Computed values

formula; space group; case; functional; remark; result; expt.
Ag₂MgSiS₃Se; Cm, #8; -; LAK; doubtful: it includes the strain energy of another functional's geometry; formation enthalpy -0.78 eV atom⁻¹; -
SiO₂; Cc, #9; +1.6% biaxial strain parallel to (010), zero out-of-plane strain; HISS; -; computed E_g (direct) 8.412 eV; unstrained SiO2 (P42/mnm): optical gap = 8.75 eV (single crystal, 290 K, optical absorption threshold)
PbCd₂SeTe₂; Cm, #8; +1.5% strain along the [010] axis, no transverse cell relaxation; DFT (LDA); -; computed VBM–CBM gap 1.07 eV; -
MoNb₆In; Pm3̄, #200; -; DFT-r2SCAN; doubtful; average DOS within approximately ±0.2 eV of the Fermi level 0.722 states/eV per atom; -
Rb2PdF6; P-3m1; -; DFT-r2SCAN; -; "lowest Γ-point phonon frequency excluding acoustic modes (imaginary reported as negative) 74.35 1/cm; mean electronic dielectric constant ε_∞ 2.453; direction-averaged n(0) 1.566; extraordinary minus ordinary refractive index -0.040"; -
Cs₃RbAu₂P₂; Pm, #6; -; DFT-HSE06; -; "density ρ 5.593 g/cm^3; nearest-neighbor distance averaged over all atoms 3.009 Å; lattice parameter along the a axis 6.544 Å; lattice parameter b 6.724 Å; cell parameter along the c axis 6.729 Å; conventional unit-cell parameter β 109.5 °"; -
NaMgBO₃; P1̄, #2; -; DFT-PBEsol; -; B_0 88 GPa; -
Zn₅S₂Se₃; R3m, #160; -; DFT-PBEsol; -; "lowest Γ-point phonon frequency excluding acoustic modes (imaginary reported as negative) 39.18 1/cm; Tr(κ_L)/3 at room temperature 13.62 W/mK; in-plane (⊥ c) lattice thermal conductivity at room temperature 14.89 W/mK; Tr(κ_L)/3 at room temperature with zero isotopic mass variance 14.17 W/mK"; -
In₂B₃N₅; I4̄m2, #119; at p = 2 GPa; DFT-PBEsol; doubtful: two programs disagree under PBEsol; "mean electronic dielectric constant ε_∞ 8.147; direction-averaged n(0) 2.854"; -
Al₂SeSCl₂; P1̄, #2; -; r²SCAN+D3(BJ)-ATM; -; formation enthalpy -1.45 eV atom⁻¹; -
BaAu2SnSe4; I222; -; DFT-r2SCAN; -; computed E_g (direct) 1.034 eV; -
Ta₂AlC MAX phase; P6₃/mmc, #194; biaxial ε_∥ = +1.2%, (101̄0) plane; DFT-PBEsol; without LO-TO splitting; highest-frequency Γ mode without LO–TO splitting 684 1/cm; -
Ti₃CN₂; P3̄m1, #164; -; mBEEF; doubtful: it includes the strain energy of another functional's geometry; formation enthalpy -1.56 eV atom⁻¹; -
Ga₇P₃AsSb₃; R3m, #160; -; PET-MAD-S 1.6+D3(BJ) (machine-learned potential); -; "modulus of rigidity (Hill average) 38.64 GPa; aggregate Young's modulus Y (VRH) 96.55 GPa; elastic stiffness c11 118.8 GPa; elastic stiffness c12 36.97 GPa; elastic stiffness c13 32.19 GPa; elastic stiffness c33 138.2 GPa"; -
arsenopyrite-type IrN₂; -; biaxial ε_∥ = -1.2%, (010) plane; DFT-r2SCAN; -; lowest Γ-point phonon frequency excluding acoustic modes (imaginary reported as negative) 180.3 1/cm; -
MoWCo₆; Cmmm, #65; -; DFT-PBEsol; -; formation enthalpy -0.04 eV atom⁻¹; -
LaCu₃Al₂; P6/mmm, #191; -; PET-OMat-S (machine-learned potential); -; B_0 88 GPa; -
NaBTiO₄; I4̄, #82; -; DFT-PBEsol; -; B_0 60 GPa; -
RbZnAuS₂; Cmme, #67; -; DFT-r2SCAN; -; lowest Γ-point phonon frequency excluding acoustic modes (imaginary reported as negative) 39.42 1/cm; -
2H-WSe₂; -; ε_[0001] = -3%, uniaxial; r²SCAN+D3(BJ); -; atomic volume 20.0 Å³/atom; unstrained WSe2 (P63/mmc): volume = 20.26 Å³/atom (diffraction)
HfZrSn₂S₈; C2/m, #12; -; optB88-vdW; -; computed VBM–CBM gap 0.33 eV; -
ZrNbC; P6̄2m, #189; -; DFT-PBEsol; -; atomic volume 13.8 Å³/atom; -
CsK2I3; P-3m1; -; MGGAC; -; hole effective mass (harmonic mean over directions) 1.519 mₑ; -
LaIr₃Ni₂; P6/mmm, #191; -; PBEsol+DMFT; -; computed VBM–CBM gap 0.00 eV; -